DFT results

Formula; Space group; System; Method; Remark; Result; experimental value
RbSr2AsI2; P-6m2; -; PBEsol; -; mean atomic volume 38.2 Å³ per atom; -
NaCl-type SnSb; -; -0.5% [001] uniaxial strain; r2SCAN; -; softest optical mode frequency at q = 0 (negative if unstable) 66.63 cm-1; -
tetragonal PbSi9; I-4; -; GW (G₀W₀@PBEsol); -; computed Eg 0.83 eV; -
AlTaO4; Pc; -; PBEsol; -; closest interatomic contact involving aluminum 1.821 angstrom; -
cubic Ta2C; Fd-3m; -; PET-OMat-S (machine-learned potential); doubtful: the cell is unstable against strain in DFT; "Hill shear modulus 50.34 GPa; polycrystalline Young's modulus (Hill) 141.0 GPa; single-crystal elastic constant C11 259.7 GPa; single-crystal elastic constant C12 225.6 GPa; single-crystal elastic constant C44 99.83 GPa"; -
orthorhombic AlTa3C4; Cmmm; -; PBEsol; -; mean atomic volume 10.6 Å³ per atom; -
tetragonal SnSi5; I-4m2; -; LDA; without LO-TO splitting; maximum zone-center phonon frequency (no LO-TO splitting) 487 cm-1; -
pre-perovskite TiPbO3; -; +2% [110] uniaxial strain; optB88-vdW; -; mean atomic volume 15.3 Å³ per atom; unstrained TiPbO3 (I4/m): volume = 14.65 Å³/atom (293 K, diffraction)